Q: What does MACE-MPA-0 (machine-learned potential) give for SiO2 [P6322] (at 8 GPa)?
A: The lowest optical phonon at the zone centre (negative if imaginary) is -84.60 cm⁻¹.

Task: estimate the MACE-MPA-0 (machine-learned potential) result for MgSn$_{5}$O$_{6}$ (magnesium tin oxide) [Cm] (remark: without LO-TO splitting).
Answer: highest zone-center phonon 510 cm⁻¹

Q: What does MACE-MPA-0 (machine-learned potential) give for GeRu$_{2}$Si$_{7}$W$_{2}$ [Pm]?
A: The formation energy is -0.27 eV per atom.

Q: What does DFT-r2SCAN give for CdZnSSe [P3m1]?
A: The computed smallest direct gap is 1.177 eV.
In experiments on Cd0.5Zn0.5S0.5Se0.5 (wurtzite, P63mc), the band gap is 2.45 eV (film, 300 K, optical transmission).

Task: estimate the DFT-PBEsol result for HfZr$_{2}$TiO$_{8}$ (hafnium zirconium titanium oxide) [P2] (P2 chemical order, 75% hetero-pairs).
Answer: energy relative to the C222 order with 100% unlike pairs 0.419 meV/atom

Q: What does PBE+D3(BJ) give for Bi$_{2}$Se$_{3}$Te$_{3}$Y$_{2}$ [Cm] ((100) biaxial strain, ε$_{∥}$ = -4.5%, ε$_{⊥}$ = 0)?
A: The computed band gap is 0.53 eV.

Task: estimate the DFT-PBEsol result for intermetallic NiWMo$_{2}$ [Cmm2] (uniaxial strain ε = +1.6% along [100]).
Answer: density of states within about 0.2 eV of the Fermi level 0.794 states/eV per atom, mean Fermi velocity 4.598 10⁵ m/s, energy relative to the unstrained cell 2.008 meV/atom and uniaxial stress, positive in tension 2.959 GPa

Q: What does DFT-PBE give for ordered GaP$_{0.5}$Sb$_{0.5}$ [P3m1] (-1% equibiaxial strain in (0001))?
A: The computed band gap is 0.00 eV.

Task: estimate the DFT-PBE result for C$_{2}$Ge$_{3}$ [Cm] (+0.75% equibiaxial strain in (001)).
Answer: longest distance from C to its first shell of neighbours 2.321 Å and strain normal to the (001) plane -0.590 %

Q: What does DFT-r2SCAN give for Ti$_{4}$Pt$_{3}$NiGe$_{4}$ (titanium platinum nickel germanide) [R3m]?
A: The lattice constant a is 4.154 Å, the lattice constant c is 40.73 Å, the density is 9.216 g/cm³ and the mean distance to the nearest neighbour is 2.512 Å.

Task: estimate the DFT-PBE result for AlAsGa$_{4}$PSb$_{3}$ [Cm] (uniaxial strain ε = -1.5% along [001]).
Answer: lattice constant a 13.96 Å, lattice constant b 4.241 Å, lattice constant c 10.20 Å, density 4.889 g/cm³, mean distance to the nearest neighbour 2.524 Å and shortest distance from As to its first shell of neighbours 2.508 Å

Q: What does PBE+D3(BJ) give for ordered TiS$_{1.5}$Se$_{0.5}$ [P3m1] (under 1 GPa)?
A: The computed band gap is 0.00 eV.

Task: estimate the rigid-ion Morse (force field) result for GdAlO$_{3}$ (gadolinium aluminum oxide) [P3m1] (remark: doubtful: it relaxed to a cell whose proportions differ from the given one's by over 8%).
Answer: elastic constant C44 67.25 GPa, Poisson's ratio (Hill average) 0.351, longitudinal speed of sound in a polycrystal 4.991 km/s, transverse speed of sound in a polycrystal 2.391 km/s and elastic Debye temperature 350.4 K
Experimentally, GdAlO3 (perovskite structure, Pnma) has a longitudinal speed of sound of 6.75 km/s (polycrystal). Experimentally, GdAlO3 (perovskite, Pnma) has a transverse speed of sound of 4.02 km/s (isotropic aggregate).

Task: estimate the DFT-r2SCAN result for Sr$_{2}$ZrMnO$_{6}$ (strontium zirconium manganese oxide) [Fm$\bar{3}$m].
Answer: magnetic moment 0.00 μB per atom

Q: What does DFT-r2SCAN give for intermetallic Ni$_{3}$RhAl$_{4}$ [Im$\bar{3}$m]?
A: The density of states within about 0.2 eV of the Fermi level is 0.526 states/eV per atom.

Task: estimate the DFT-PBEsol result for ScN (scandium nitride) [Fm$\bar{3}$m] (in the TbN lattice).
Answer: computed smallest direct gap 1.091 eV
Experimentally, unstrained ScN (rock-salt, Fm-3m) has a smallest direct gap of 2.1 eV.

Task: estimate the MACE-MPA-0 (machine-learned potential) result for Li$_{3}$Ge (lithium germanide) [Fm$\bar{3}$m] (remark: without LO-TO splitting).
Answer: highest zone-center phonon 374 cm⁻¹

Q: What does DFT-r2SCAN give for Sc$_{5}$GaN$_{6}$ (scandium gallium nitride) [P$\bar{3}$m1]?
A: The hole mass (harmonic mean over directions) is 0.594 m_e, the shear modulus (Hill average) is 140.4 GPa, the Young's modulus (Hill average) is 346.1 GPa, the elastic constant C11 is 431.6 GPa and the elastic constant C12 is 123.6 GPa.

Task: estimate the DFT-PBEsol result for BaCuSnO$_{4}$ (barium copper tin oxide) [I4mm] (under 8 GPa).
Answer: lattice constant a 3.763 Å, lattice constant c 12.69 Å, density 7.087 g/cm³, mean distance to the nearest neighbour 2.075 Å and mean distance from the Sn site to its 4 nearest neighbours 2.110 Å

Q: What does DFT (LDA) give for Zr2SSe2Te [P3m1] (on the lattice of Mo2SSe2Te)?
A: The computed band gap is 0.00 eV.

Task: estimate the DFT-PBEsol result for O$_{4}$SiZr [P$\bar{3}$m1].
Answer: computed band gap 4.06 eV
In experiments on O4SiZr (I41/amd), the band gap is 7.1 eV (estimate from synchrotron-excited luminescence spectra).

Q: What does MACE-MPA-0+D3(BJ) (machine-learned potential) give for HfSSe [P3m1]?
A: The shear modulus (Hill average) is 25.03 GPa, the Young's modulus (Hill average) is 60.94 GPa, the elastic constant C11 is 132.4 GPa, the elastic constant C12 is 22.54 GPa, the elastic constant C13 is 7.53 GPa and the elastic constant C33 is 39.82 GPa.

Task: estimate the DFT-PBEsol result for NaNiVO$_{4}$ (sodium nickel vanadium oxide) [Cmcm] (remark: doubtful).
Answer: computed band gap 0.78 eV

Q: What does PBE+D3(BJ) give for Ba$_{2}$OS [R$\bar{3}$m]?
A: The computed band gap is 2.06 eV.